First-principles data

Be2Zn3Se4Te (space group R3m) (-2% biaxial strain in the (11-20) plane) was studied in HSE, where its calculated direct band gap equals 2.559 eV, its total energy per atom referenced to zero strain equals 7.369 meV atom⁻¹ and its mean biaxial stress (tension positive) equals -2.752 GPa. Cs$_{2}$PbCl$_{2}$At$_{2}$ (space group I4/mmm) (at 3 GPa) was studied in DFT-LDA, where its mean atomic volume equals 37 Å³ per atom. Within HSE, Zn3SnSeTe3 (space group P4/mmm) is found to have a formation energy from the elements of -0.3 eV per atom. Within r²SCAN, Cu$_{3}$GeN (space group Pm-3m) is found to have an electronic density of states near the Fermi level (within about 0.2 eV) of 0.460 states/eV per atom. Within HISS, LaIn$_{2}$BiTe$_{4}$ (space group P2/m) (+1.2% (001) biaxial strain) (remark: doubtful: the gap is so narrow that the bands may be crossed or inverted) is found to have a calculated band gap of 0.1 eV. Within r²SCAN, Hf5Pd3 (space group P4/mmm) (remark: without LO-TO splitting) is found to have a top zone-centre optical mode of 163 1/cm. When unstrained BN (zincblende, F-43m) is measured, the band gap is 6.4 eV (300 K). Within DFT-LDA, BN (space group F-43m) (+0.5% biaxial strain in the (111) plane) is found to have a calculated band gap of 4.4 eV. Within BEEF-vdW, Ti3Pt3SnSi2 (space group Imm2) is found to have a mean atomic volume of 18 Å³ per atom. Within GGA-PBEsol, SrAgPd2Ga (space group I-4m2) is found to have a mean atomic volume of 20 Å³ per atom. MgCd2Se2Te (space group Cm) was studied in r²SCAN, where its average distance from the Cd site to its 4 nearest neighbors equals 2.723 angstrom. Within r²SCAN, AgCu2AsS4 (space group I-42m) is found to have a frequency of the lowest Γ-point optical mode (negative values denote imaginary frequencies) of 36.79 1/cm. CoO (space group R3m) was studied in GGA-PBEsol, where its magnetic moment per atom equals 0.0 μB per atom. Within r²SCAN, Ti$_{6}$C (space group Cmmm) (lattice fixed to that of Ti$_{6}$O) is found to have a mean nearest-neighbour (NN) spacing of 2.175 angstrom and an average distance from the C site to its 6 nearest neighbors of 2.092 angstrom. Within PET-OMat-S (machine-learned potential), HfCuSi2 (space group P4/nmm) (-1.2% biaxial strain in the (001) plane) is found to have a mean atomic volume of 15 Å³ per atom. Measurements on unstrained SiO2 (P42/mnm) find an optical gap of 8.75 eV (single crystal, 290 K, optical absorption threshold). orthorhombic tridymite (SiO2) (space group C2221) (+1% biaxial strain in the (100) plane) was studied in TASK, where its calculated direct band gap equals 8.631 eV. Within GGA-PBEsol, KPd2H (space group Fd-3m) is found to have a polycrystalline longitudinal elastic wave velocity v$_{l}$ of 3.940 km/s, an isotropic aggregate V$_{S}$ of 1.782 km/s and a Θ$_{D}$ (elastic) of 233.9 K.